Ag2CdSnSeSTe2 (Cm) was studied in r2SCAN meta-GGA (remark: without LO-TO splitting), where its maximum zone-center phonon frequency (no LO-TO splitting) equals 294 cm-1.

Within DFT (PBEsol), CaZrPbO5 (P-1) (+2.4% uniaxial strain along [100], other dimensions held) is found to have an E_strain of 5.079 meV atom⁻¹ and a stress along the uniaxial loading direction (positive for tension) of 4.731 GPa.

tetragonal ordered Cd0.25Hg0.5Zn0.25Te (I-4, no. 82) was studied in rev-vdW-DF2, where its E_form equals -0.24 eV atom⁻¹.

Within r2SCAN meta-GGA, orthorhombic MoNi5 (Cmmm, no. 65) (at 8 GPa) is found to have a lattice constant a of 3.530 Å, a unit cell dimension b of 10.43 Å, a c of 3.540 Å, a theoretical density of 9.925 g/cm3, a ⟨dNN⟩ of 2.459 Å and a minimum first-shell distance around Mo of 2.462 Å.

Within SCAN, tetragonal HfGeN2O (I4mm, no. 107) (remark: doubtful: it includes the strain energy of another functional's geometry) is found to have an E_form of -1.34 eV atom⁻¹.

Within r2SCAN meta-GGA, orthorhombic Sr2ZnO3 (Immm, no. 71) is found to have an E_form of -2.38 eV atom⁻¹.

Within HSE12, monoclinic ordered Sn0.1Si0.3Ge0.6 (Cm, no. 8) is found to have a hole conductivity effective mass (directional harmonic mean) of 0.145 m_0 and an enthalpy of mixing ΔH_mix from the Imm2 end members SnGe9 and SnSi9 of 13.62 meV atom⁻¹.

Within r2SCAN meta-GGA, cubic MnGa4 (Im-3m, no. 229) (+2% biaxial strain in the (111) plane) is found to have a net magnetization of 0.00 μ_B/atom.

Within rVV10, hexagonal VMoSe2Te2 (P-6m2, no. 187) is found to have an E_form of -0.37 eV atom⁻¹.

AgAuSn8 (C222) was studied in r2SCAN meta-GGA, where its lattice constant a equals 6.479 Å, its unit cell dimension b equals 12.15 Å, its c equals 6.511 Å, its theoretical density equals 8.128 g/cm3, its ⟨dNN⟩ equals 2.897 Å and its minimum first-shell distance around Au equals 2.894 Å.

Within r2SCAN meta-GGA, hexagonal ordered Ba0.75Sr0.25GaSi (P-6m2, no. 187) is found to have a theoretical density of 4.727 g/cm3, a ⟨dNN⟩ of 2.792 Å, a lattice constant a of 8.445 Å, a c of 5.067 Å, an average distance d_avg from Sr to the 12 nearest atoms of 3.508 Å and an average distance d_avg from Ba to the 12 nearest atoms of 3.519 Å.

LuNbO4 (P4/nbm) was studied in r2SCAN meta-GGA, where its low-frequency dielectric constant equals 22.0. Measurements on LuNbO4 (C2/c) find a static permittivity of 17.4 (ceramic, microwave frequency (GHz)).

Within r2SCAN+rVV10, monoclinic TaGaSeCl4 (C2, no. 5) (-2% uniaxial strain along [100]) is found to have a V/N of 26.0 Å³/atom.

Within DFT-LDA, monoclinic ordered BaGa2Te1.5Se2.5 (Pm, no. 6) is found to have a hole conductivity effective mass (directional harmonic mean) of 0.683 m_0 and an enthalpy of mixing ΔH_mix from the Cccm end members BaGa2Te4 and BaGa2Se4 of 10.22 meV atom⁻¹.

Within DFT (PBEsol), tetragonal BaNi2Pb2O7 (I4/mmm, no. 139) (remark: not the ground state) is found to have a net magnetization of 0.28 μ_B/atom.

hexagonal BN (boron nitride) (P-6m2, no. 187) was studied in DFT-LDA, where its theoretical energy gap equals 4.17 eV. When it is measured, the optical gap is 6.04 eV (deep-UV cryogenic micro-photoluminescence of the exciton).

Within PET-OMat-S (machine-learned potential), tetragonal ordered Cs0.5Rb0.5CaSb (P4mm, no. 99) is found to have a bulk modulus of 17 GPa.

Within SCAN+rVV10, NaCl-type indium antimonide is found to have an average DOS within approximately ±0.4 eV of the Fermi level of 0.554 states/eV per atom.

hexagonal CaYS2 (P63/mmc, no. 194) was studied in MS2 (remark: doubtful: it includes the strain energy of another functional's geometry), where its E_form equals -2.20 eV atom⁻¹.

Within r2SCAN meta-GGA, tetragonal ZrPd2Au (I4/mmm, no. 139) is found to have an average DOS within approximately ±0.2 eV of the Fermi level of 0.322 states/eV per atom and a Fermi velocity averaged over the Fermi surface of 6.041 10⁵ m/s.

rhombohedral AuCuF6 (R-3, no. 148) was studied in r2SCAN+SOC, where its E_form equals -1.36 eV atom⁻¹.

Ta2ZrAsP2 (Amm2) was studied in PET-MAD-S 1.6 (machine-learned potential) (remark: without LO-TO splitting), where its maximum zone-center phonon frequency (no LO-TO splitting) equals 366 cm-1.

Within r2SCAN meta-GGA, rhombohedral B7P2As3Sb2 (R3m, no. 160) is found to have an electron band mass of 0.32 m_0.

orthorhombic Sc2Se2Te (Immm, no. 71) (+1.5% biaxial strain in the (100) plane) was studied in GW (G0W0@r2SCAN), where its theoretical lowest direct band-gap energy E_dir equals 2.478 eV.

rhombohedral Ta3Mo2 (R-3m, no. 166) was studied in SCAN, where its average DOS within approximately ±0.2 eV of the Fermi level equals 0.671 states/eV per atom.

Within DFT (PBEsol), monoclinic Cs2PuBrCl5 (Cm, no. 8) is found to have a Hill shear modulus of 5.73 GPa, a polycrystalline Young's modulus (Hill) of 14.91 GPa, a highest Γ-point phonon frequency of the simulation cell of 282.6 cm-1, a maximum site-projected spin moment of 3.969 μ_B, an enthalpy of mixing ΔH_mix from the P-3m1 end members Cs2PuCl6 and Cs2PuBr6 of 2.010 meV atom⁻¹ and a Poisson's ratio νH in the Hill approximation of 0.301.

Within sX-LDA, trigonal ordered MgS0.5Te0.5 (P3m1, no. 156) (-1% uniaxial strain along [0001]) is found to have a theoretical lowest direct band-gap energy E_dir of 2.042 eV, an E_strain of 0.498 meV atom⁻¹ and a stress along the uniaxial loading direction (positive for tension) of -0.572 GPa.

orthorhombic ordered HfSn0.5Si0.5O4 (Cmm2, no. 35) was studied in HSE06 hybrid DFT, where its theoretical energy gap equals 4.76 eV.

Zn7SeS5Te (Cm) was studied in HSE06 hybrid DFT, where its V/N equals 21.5 Å³/atom.

Within AM05, MoAl (P4/mmm) (remark: without LO-TO splitting) is found to have a maximum zone-center phonon frequency (no LO-TO splitting) of 346 cm-1.

Within HSE06 hybrid DFT, monoclinic ordered Ge0.25Sn0.75O2 (C2/m, no. 12) (on the lattice of HfSn3O8) is found to have a theoretical lowest direct band-gap energy E_dir of 1.968 eV.

CuPN2 (I-42d) was studied in r2SCAN+D3(BJ) (remark: without LO-TO splitting), where its maximum zone-center phonon frequency (no LO-TO splitting) equals 1028 cm-1.